We ran PBEsol+D3(BJ) on otavite (cadmium carbonate) and found that its mean atomic volume is 11 Å3/atom. In experiments on CdCO3 (R-3c), the volume is 11.39 Å³/atom (diffraction).
We ran PBEsol on the neutral N vacancy (next to 6 Li and 1 Mo) in MoWLi12N8 (space group P-4m2) (44-atom simulation cell) and found that its calculated max. energy gap near E_F is 1.352 eV and its calculated energy gap between occupied and unoccupied states is 0.143 eV.
When Al2CuCo (space group Pmc21) is calculated with SevenNet-0 (machine-learned potential) (remark: without LO-TO splitting), the maximum zone-center phonon frequency (no LO-TO splitting) is 404 cm^-1.
We ran LDA on ordered In0.5Al1.5O3 (space group R3) and found that its calculated max. energy gap near E_F is 3.592 eV and its calculated energy gap between occupied and unoccupied states is 3.592 eV.
We ran rev-vdW-DF2 on the (100) surface of ZnSb2O6 (space group P42/mnm) (9.4 Å film) and found that its E_vac − E_CBM is 7.0 eV.
When TiZrBiNaO6 (space group Cm) is calculated with PBE, the average ε_∞ is 4.232 and the n_∞ (orientational average) is 2.057.
We ran PBEsol on the (010) surface of orthorhombic PtSi (space group Pnma) (3.6 Å film) and found that its specific surface energy is 1.4 J/m^2.
We ran PBE+D3(BJ) on a freestanding sheet of 1T-tantalum diselenide (2-layer-thick film) and found that its avg. NN distance r_NN is 2.595 Å, its thickness d from the bottommost to the topmost atom is 9.527 Å and its average spacing between neighboring layers is 6.172 Å.
We ran PBE0@PBE on the (010) surface of sodium telluride (Na2Te) (space group Pnma) (9.6 Å thick) and found that its E_vac − E_CBM is 2.1 eV.
We ran r2SCAN on InGaPAs (space group P3m1) and found that its calculated band gap E_g is 0.3 eV.
When the (010) surface of GeSiO4 (space group P21/c) (8.7 Å film) is calculated with PBE+D3 (remark: doubtful: it includes the strain energy of another functional's geometry), the specific surface energy is 1.2 J/m^2.
When Nb2CN (space group R-3m) is calculated with PBEsol, the lattice parameter along the a axis is 3.126 Å, the lattice parameter c is 15.35 Å, the ρ_calc is 8.126 g cm⁻³, the avg. NN distance r_NN is 2.188 Å and the minimum distance between any two atoms is 2.162 Å.